Computed values

Calculations on tetragonal AgCu2Ni in No. 99 with EAM (force field) (remark: doubtful: it relaxed to a cell whose proportions differ from the given one's by over 8%) yield a Hill shear modulus of 29.16 GPa, a polycrystalline Young's modulus (Hill) of 80.56 GPa, an elastic constant C11 of 150.2 GPa, an elastic constant C12 of 71.74 GPa, an elastic constant C13 of 111.9 GPa and an elastic constant C33 of 143.1 GPa.
With PET-OMat-S (machine-learned potential), we obtain for cubic Cr4NiSe8Zn in No. 216 a Hill shear modulus of 28.30 GPa, a polycrystalline Young's modulus (Hill) of 74.86 GPa, a highest phonon frequency at q = 0 for the cell used in the calculation of 276.5 1/cm, a formation energy referenced to the Fd-3m phases of NiCr2Se4 and ZnCr2Se4 of 6.416 meV atom⁻¹, a polycrystalline Poisson's ratio ν (Hill average) of 0.322 and a v_L (polycrystal) of 4.389 km s⁻¹.
With rev-vdW-DF2, we obtain for tetragonal AgPt in No. 123 a Hill shear modulus of 44.58 GPa, a polycrystalline Young's modulus (Hill) of 122.8 GPa, a polycrystalline Poisson's ratio ν (Hill average) of 0.378, a v_L (polycrystal) of 3.851 km s⁻¹, a polycrystalline transverse sound velocity of 1.706 km s⁻¹ and a θ_D^el of 225.5 K.
With GGA-PBE, we obtain for indium arsenide (remark: doubtful: the k-mesh, or the interpolation on it, may be too coarse) a Hill shear modulus of 18.84 GPa, a polycrystalline Young's modulus (Hill) of 50.05 GPa, an elastic constant C11 of 66.38 GPa, an elastic constant C12 of 39.71 GPa, an elastic constant C44 of 23.75 GPa and a polycrystalline Poisson's ratio ν (Hill average) of 0.328. In experiments on it, the shear modulus is 31.4 GPa (zincblende, isotropic polycrystal average), the Young's modulus is 76 GPa (polycrystal), the C11 is 83.3 GPa (cubic, 298 K), the C12 is 45.3 GPa (cubic ZnS structure), the C44 is 39.6 GPa (cubic ZnS structure) and the Poisson's ratio is 0.282 (isotropic average of measured elastic constants).
Calculations on hexagonal C6SiTi2W3 in No. 189 with MACE-MPA-0 (machine-learned potential) yield a Hill shear modulus of 31.07 GPa, a polycrystalline Young's modulus (Hill) of 88.96 GPa, a highest phonon frequency at q = 0 for the cell used in the calculation of 577.8 1/cm and a polycrystalline Poisson's ratio ν (Hill average) of 0.431.
With r²SCAN, we obtain for tetragonal LaPb2Sn in No. 123 a Hill shear modulus of 24.89 GPa, a polycrystalline Young's modulus (Hill) of 64.78 GPa, a polycrystalline Poisson's ratio ν (Hill average) of 0.302, a v_L (polycrystal) of 3.037 km s⁻¹, a polycrystalline transverse sound velocity of 1.619 km s⁻¹ and a θ_D^el of 174.5 K.
Calculations on monoclinic Al3AsInSb3 in No. 6 with GGA-PBEsol yield a Hill shear modulus of 28.03 GPa, a polycrystalline Young's modulus (Hill) of 71.63 GPa, a highest phonon frequency at q = 0 for the cell used in the calculation of 333.5 1/cm, a formation energy referenced to the Amm2 phases of Al4AsSb3 and In4AsSb3 of 10.24 meV atom⁻¹, a polycrystalline Poisson's ratio ν (Hill average) of 0.278 and an empirically estimated Vickers hardness of 4.232 GPa.
Calculations on monoclinic BiSbTe3 in No. 10 with PET-OMat-S+D3(BJ) (machine-learned potential) yield a Hill shear modulus of 16.42 GPa, a polycrystalline Young's modulus (Hill) of 42.77 GPa and a polycrystalline Poisson's ratio ν (Hill average) of 0.302.
With GGA-PBE, we obtain for cubic SrHfO3 in Pm-3m a Hill shear modulus of 98.31 GPa, a polycrystalline Young's modulus (Hill) of 245.4 GPa, an elastic constant C11 of 343.2 GPa, an elastic constant C12 of 72.11 GPa, an elastic constant C44 of 79.13 GPa and a polycrystalline Poisson's ratio ν (Hill average) of 0.248. In experiments on SrHfO3 (orthorhombic perovskite, Pnma), the shear modulus is 87.9 GPa (ceramic, 298 K, 91% dense, ultrasonic pulse-echo). In experiments on SrHfO3 (perovskite, Pnma), the Young's modulus is 220 GPa (polycrystal, 91% dense).
With SevenNet-0 (machine-learned potential), we obtain for cubic Cl6HfKRb in No. 216 a Hill shear modulus of 3.93 GPa, a polycrystalline Young's modulus (Hill) of 10.41 GPa, a highest phonon frequency at q = 0 for the cell used in the calculation of 314.1 1/cm, a polycrystalline Poisson's ratio ν (Hill average) of 0.326, a v_L (polycrystal) of 2.205 km s⁻¹ and a polycrystalline transverse sound velocity of 1.120 km s⁻¹.
With PET-OMat-S (machine-learned potential), we obtain for orthorhombic AlK2NaP2 in No. 72 a Hill shear modulus of 16.76 GPa, a polycrystalline Young's modulus (Hill) of 40.97 GPa, a polycrystalline Poisson's ratio ν (Hill average) of 0.222, a v_L (polycrystal) of 4.794 km s⁻¹, a polycrystalline transverse sound velocity of 2.865 km s⁻¹ and a θ_D^el of 319.6 K.
Calculations on monoclinic CoPtSi2 in No. 4 with MACE-MPA-0 (machine-learned potential) yield a Hill shear modulus of 43.87 GPa, a polycrystalline Young's modulus (Hill) of 122.9 GPa, a polycrystalline Poisson's ratio ν (Hill average) of 0.401, a v_L (polycrystal) of 5.110 km s⁻¹, a polycrystalline transverse sound velocity of 2.076 km s⁻¹ and a θ_D^el of 300.3 K.
Calculations on tetragonal ordered Si0.75Ge0.25 in No. 115 with GFN1-xTB (tight binding) yield a Hill shear modulus of 43.11 GPa, a polycrystalline Young's modulus (Hill) of 109.9 GPa, an elastic constant C11 of 145.0 GPa, an elastic constant C12 of 38.27 GPa, an elastic constant C13 of 59.94 GPa and an elastic constant C33 of 123.3 GPa.
With PET-OMat-S+D3(BJ) (machine-learned potential), we obtain for tetragonal ordered Sn0.5Ge0.5S2 in No. 88 a Hill shear modulus of 17.41 GPa, a polycrystalline Young's modulus (Hill) of 44.50 GPa, a highest phonon frequency at q = 0 for the cell used in the calculation of 423.3 1/cm, a formation energy referenced to the P42/nmc phases of GeS2 and SnS2 of -1.183 meV atom⁻¹ and a polycrystalline Poisson's ratio ν (Hill average) of 0.278.
With GGA-PBEsol, we obtain for cubic cesium platinum iodide in No. 225 a Hill shear modulus of 6.00 GPa, a polycrystalline Young's modulus (Hill) of 15.22 GPa, an elastic constant C11 of 16.26 GPa, an elastic constant C12 of 8.32 GPa, an elastic constant C44 of 7.91 GPa and a polycrystalline Poisson's ratio ν (Hill average) of 0.269.
With PET-OMAD-S (machine-learned potential), we obtain for Hf4C3N in Pm-3m a Hill shear modulus of 172.1 GPa, a polycrystalline Young's modulus (Hill) of 416.8 GPa, a formation energy referenced to the Fm-3m phases of HfN and HfC of -65.21 meV atom⁻¹, a polycrystalline Poisson's ratio ν (Hill average) of 0.211, a v_L (polycrystal) of 5.966 km s⁻¹ and a polycrystalline transverse sound velocity of 3.610 km s⁻¹.